Within PBEsol, HfZrO4 (I41/a) is found to have a formation energy of -3.59 eV/atom.
Sn4CuAg11 (Fmm2) was studied in PET-OMAD-S (machine-learned potential) (remark: without LO-TO splitting), where its highest zone-center phonon frequency equals 169 cm-1.
HgBa2Ca2Zn3O8 (P4/mmm) (-0.8% uniaxial strain along [100]) was studied in PBEsol, where its density of states within about 0.4 eV of the Fermi level equals 0.134 states/eV per atom, its energy relative to the unstrained cell equals 0.340 meV/atom and its uniaxial stress, positive in tension equals -0.789 GPa.
Within r2SCAN, InN (P6_3/mmc) is found to have a bulk modulus of 172 GPa. In the lab, InN (wurtzite, P63mc) shows a bulk modulus of 139 GPa (from measured elastic constants).
Within HSE06@PBE, Ge3Si3N8 (Cc) (biaxial ε∥ = -0.5%, (100) plane) is found to have a computed smallest direct gap of 5.020 eV.
Sn3In (Fm-3m) (uniaxial [111] strain of -0.8%) was studied in LDA, where its density of states within about 0.2 eV of the Fermi level equals 0.557 states/eV per atom.
Within PBEsol, WTaN2 (P-6m2) is found to have a density of states within about 0.2 eV of the Fermi level of 0.414 states/eV per atom and a mean Fermi velocity of 5.648 10⁵ m/s.
A sheet of Hf2Se3S (-0.8% uniaxial strain along a shortest lattice vector) was studied in PBEsol, where its mean electron effective mass equals 0.30 m_e.
BiLiO3 (R-3) was studied in PBEsol, where its computed band gap equals 1.07 eV. As measured, BiLiO3 (Pccn) has an optical gap of 1.63 eV (diffuse reflectance).
Within r2SCAN+D3(BJ), 2H-NbSe2 (P6_3/mmc) (biaxial ε∥ = +0.5%, (0001) plane) is found to have a strain normal to the (0001) plane of -0.293 %.
Within PBE, PbSrTi2O6 (Fm-3m) (on the lattice of BaSrTi2O6) is found to have a computed band gap of 1.86 eV. In experiments on Pb0.5Sr0.5TiO3 (alloy), the optical gap is 3.55 eV (film).
SnHfSrPbO6 (Pmmm) (at p = 9 GPa) was studied in HSE06@PBE, where its computed band gap equals 4.65 eV.
Within PBE+D3(BJ), BiSb3SeTe5 (R3m) is found to have a lattice constant a of 4.263 Å, a lattice constant c of 59.26 Å, a density of 6.899 g/cm³, a mean distance to the nearest neighbour of 3.009 Å, a shortest distance from Bi to its first shell of neighbours of 2.896 Å and a longest distance from Bi to its first shell of neighbours of 3.212 Å.
Within PET-OMat-S (machine-learned potential), Sc3AlN4 (Imm2) is found to have a formation energy of -1.66 eV/atom.
ZnMgO2 (I-42d) (biaxial ε∥ = -0.5%, (100) plane) was studied in PBE+D3, where its volume equals 12.2 Å³/atom.
Within r2SCAN, CoIrRuNb (Pmmm) is found to have a lattice constant a of 3.765 Å, a lattice constant b of 3.796 Å, a lattice constant c of 3.857 Å, a density of 13.41 g/cm³ and a mean distance to the nearest neighbour of 2.673 Å.
MnAg2Se2O8 (C2/c) was studied in PBE+U, where its lattice constant a equals 10.74 Å, its lattice constant b equals 8.604 Å, its lattice constant c equals 9.926 Å and its β of the conventional cell equals 122.2 °.
Within r2SCAN+rVV10, SnGeO2 (P4/nmm) (under biaxial strain of +1.6% in the (001) plane, other dimensions fixed) is found to have a mean electron effective mass of 0.28 m_e.
Within MACE-MPA-0 (machine-learned potential), Cs2SbNbO6 (P4/mmm) is found to have a lowest optical phonon at the zone centre (negative if imaginary) of -352.4 cm⁻¹.
wurtzite ZnO (P63mc) (+2% uniaxial strain along [11-20]) was studied in PBE, where its computed band gap equals 0.69 eV. In experiments on unstrained ZnO (wurtzite, P63mc), the band gap is 3.4 eV (300 K).
Within HSE06, a sheet of SnIn2Te4 (remark: doubtful: this k-mesh is coarse for a metal) is found to have a work function of 5.36 eV.
MgSrS2 (R-3m) was studied in revPBE, where its computed smallest direct gap equals 3.051 eV.
LiPd2Mn (Fm-3m) was studied in PBEsol, where its volume equals 13.6 Å³/atom.
Within MACE-MPA-0+D3(BJ) (machine-learned potential), PtZrS4 (P2/m) (+3% uniaxial deformation along [001], cell otherwise fixed) is found to have an energy relative to the unstrained cell of 5.085 meV/atom and a uniaxial stress, positive in tension of 2.501 GPa.
In3P2Sb (Imm2) was studied in PBE+D3(BJ), where its volume equals 28.7 Å³/atom.
Within PBEsol, HfSeO4 (P2/m) (at p = 7.5 GPa) is found to have a volume of 11.7 Å³/atom.
CuAl (P6_3/mmc) was studied in PBE (remark: doubtful), where its Drude plasma energy (along c) equals 8.497 eV.
Zr2SnPbO6 (P4/mmm) was studied in PBE (remark: doubtful: it includes the strain energy of another functional's geometry), where its formation energy equals -2.39 eV/atom.
PdF2-type MgF2 (at p = 5 GPa) was studied in HSE06, where its computed smallest direct gap equals 9.669 eV. In experiments on MgF2 (P42/mnm) at ambient pressure, the band gap is 12.4 eV (reflectance).
Ni2PtTiSi4 (Pm) was studied in PBEsol, where its lattice constant a equals 5.635 Å, its lattice constant b equals 3.076 Å, its lattice constant c equals 6.165 Å, its density equals 7.345 g/cm³, its mean distance to the nearest neighbour equals 2.362 Å and its β of the conventional cell equals 90.92 °.
Within PBEsol, a sheet of WTeSe6 is found to have a density of states within about 0.2 eV of the Fermi level of 0.559 states/eV per atom.
Within r2SCAN, Sn5Ge3O8 (Imm2) (biaxial ε∥ = +1.5%, (001) plane) is found to have a hole mass (harmonic mean over directions) of 1.548 m_e.